r²SCAN gives rhombohedral CdCuPdLa (R3m) a density of 8.095 g/cm³, a mean distance to the nearest neighbour of 2.769 Å, a lattice constant a of 4.601 Å, a lattice constant c of 14.14 Å and a mean distance from the Cd site to its 6 nearest neighbours of 2.726 Å.
r²SCAN gives tetragonal AuPt₂Sc (P4/mmm) a reflectance at 589 nm of 64.58 %, a refractive index at 589 nm of 5.703, an extinction coefficient at 589 nm of 4.412 and an extinction coefficient at 193 nm of 1.824.
PET-OMAD-S (machine-learned potential) gives Pb3CdSe4 (I4/mmm) (at 8 GPa) a volume of 24.0 Å³/atom.
r2SCAN+SOC gives monoclinic AlGa₄BAs₄Sb₂ (Cm) a mean electron effective mass of 0.07 m_e.
PBEsol predicts that tetragonal FeCo₃Mn₄ (P4/mmm) has a formation energy of 0.04 eV/atom.
MACE-MPA-0 (machine-learned potential) predicts that tetragonal Zn₄Y₆CdMg (P4/mmm) has a formation energy of -0.32 eV/atom.
GAM predicts that stannite SnHgCu₂S₄ (-3% uniaxial strain along [100]) has a volume of 22.8 Å³/atom.
HSE06 predicts that AgAuGa2Te8 (P-1) (remark: doubtful: it relaxed to a cell whose proportions differ from the given one's by over 8%) has a volume of 29.5 Å³/atom.
r2SCAN+D3(BJ) predicts that triclinic C₁₄H₈Hg₂I₄S₆ (P-1) (+2.25% biaxial strain in the (001) plane) (remark: doubtful) has a hole mass (harmonic mean over directions) of 2.113 m_e.
HSE06 gives orthorhombic NiCo (Pmma) (at 10 GPa) a density of states within about 0.2 eV of the Fermi level of 0.375 states/eV per atom, a spin polarisation near the Fermi level of -48.44 % and a largest spin moment on one atom of 2.151 μB. Experiment gives NiCo (alloy, Fm-3m) at ambient pressure an ordered moment of 1.8 μB (for Co, neutron diffuse scattering).
PBEsol gives rhombohedral La₂MgSiO₆ (R-3) (-3.6% biaxial strain in the (0001) plane) a volume of 10.4 Å³/atom.
r²SCAN gives InNbP2O8 (C2/m) (remark: doubtful: two programs disagree under PBEsol) a hole mass (harmonic mean over directions) of 3.334 m_e.